Computed values

* monoclinic InGaTeS [Pm, monoclinic], 0% unlike-species pairs, Pm ordering: r2SCAN+D3(BJ) volume 28.6 Å³ per atom
* rhombohedral Mg₃SnSe₂Te₂ [R3m, rhombohedral]: PBEsol volume 24.5 Å³ per atom
* Tl3NaS2 [P-4m2]: PET-OMat-S (machine-learned potential) volume 31.3 Å³ per atom
* orthorhombic MnFeNi₂ [Pmmm, orthorhombic]: MEAM (force field) (remark: not the ground state) volume 11.6 Å³ per atom
* monoclinic Tl₅Br₄I [C2/m, monoclinic]: r2SCAN volume 38.4 Å³ per atom
* RbCdCO3H [P-6m2]: PBEsol volume 14.2 Å³ per atom
* monoclinic HgInPb [C2/m, monoclinic]: TM volume 27.1 Å³ per atom
* orthorhombic LaSmRh₄Si₄ [Cmmm, orthorhombic]: CHGNet 0.3.0 (machine-learned potential) volume 17.3 Å³ per atom
* monoclinic HfAl₂F₈ [C2/m, monoclinic], under biaxial strain of +1% in the (010) plane: PBEsol volume 13.9 Å³ per atom
* Si2Ge3 [R3m], at 1.5 GPa: HSE06 volume 21.2 Å³ per atom
* HfSn2S5Se [Cm], at 1.5 GPa: rev-vdW-DF2 volume 22.4 Å³ per atom
* Pb7SnS6Se2 [P2/m], -1.5% biaxial strain in the (100) plane: r2SCAN volume 26.6 Å³ per atom
* Ge3Si [P21/m], -2% biaxial strain in the (001) plane: GFN1-xTB (tight binding) volume 23.1 Å³ per atom
* tetragonal Rh₈Cu [I4/mmm, tetragonal]: GFN1-xTB (tight binding) volume 14.2 Å³ per atom
* monoclinic Al₈PAs₃Sb₄ [C2, monoclinic], -1.5% uniaxial deformation along [010]: r2SCAN volume 25.5 Å³ per atom
* cubic K₄Ta₃NbO₁₂ [Im3̄m, cubic]: PBEsol volume 12.7 Å³ per atom
* Mn5CoNi [R3m], -2% biaxial strain in the (0001) plane: PBEsol volume 10.0 Å³ per atom
* BaCu2O3 [Cmmm]: PBEsol volume 14.6 Å³ per atom
* tetragonal BaTi₂ZrO₆ [P4/mmm, tetragonal]: SevenNet-0 (machine-learned potential) volume 12.3 Å³ per atom
* Pd2Au2In3Sn [Pmm2]: PBEsol volume 19.3 Å³ per atom
* trigonal Ga₆P₂BiSb₃ [P3m1, trigonal]: PBEsol volume 26.1 Å³ per atom
* monoclinic SiO₂ [P2₁, monoclinic]: PET-MAD-S 1.6 (machine-learned potential) volume 14.8 Å³ per atom [experimental value: SiO2 (P3221): volume = 12.56 Å³/atom (diffraction)]
* triclinic C₂₈H₂₄N₂O₄Se₄ [P1̄, triclinic]: rVV10 volume 10.5 Å³ per atom
* Al7As3Sb4 [R3]: PBEsol volume 26.4 Å³ per atom
* tetragonal SmMnGe [P4/nmm, tetragonal]: PBEsol volume 19.2 Å³ per atom
* trigonal ReTi₂S₂Se₄ [P3m1, trigonal]: r2SCAN+rVV10 volume 21.5 Å³ per atom
* CdZn3Se3Te [Imm2]: HSE06 volume 26.0 Å³ per atom
* tetragonal SnPb₂Si₁₃ [P4̄2m, tetragonal], under biaxial strain of -1.2% in the (001) plane: PBEsol volume 22.5 Å³ per atom
* trigonal Fe₃Co₄Sn₂ [P3̄m1, trigonal]: PBEsol volume 12.6 Å³ per atom
* tetragonal FeNi₂Ag [P4/mmm, tetragonal]: PBEsol volume 12.2 Å³ per atom
* Ba2CuNi3P8 [P-4m2], -2.4% uniaxial strain along [110]: PET-MAD-S 1.6 (machine-learned potential) volume 17.7 Å³ per atom
* A15 V₃Ni: r2SCAN volume 12.5 Å³ per atom